Simulation summary

K5RbBr6 in #8 | evGW@r²SCAN | computed band gap: 7.51 eV
CaMgSc2Zn4 in #166 | DFT-PBEsol | computed band gap: 0.00 eV
RhAuSn2 in #164 | DFT (LDA) | computed band gap: 0.00 eV
SnGeTe2 in #26 | r²SCAN+rVV10 | computed band gap: 0.34 eV
Pd2Ge2S4TeSe in #8 | GLLB-SC | computed band gap: 1.62 eV
(11-20) GaBAs2 surface in #156, film thickness 7.3 Å | hybrid DFT (HSE06) | computed band gap: 1.42 eV
Ag2HgI4 in #121 | hybrid DFT (HSE06) | computed band gap: 2.36 eV [expt.: Ag2HgI4 (I-4): band gap 2.45 eV (nanostructure, diffuse reflectance)]
wurtzite-derived orthorhombic ZnSnN2 in #33 | DFT-PBEsol | computed band gap: 0.15 eV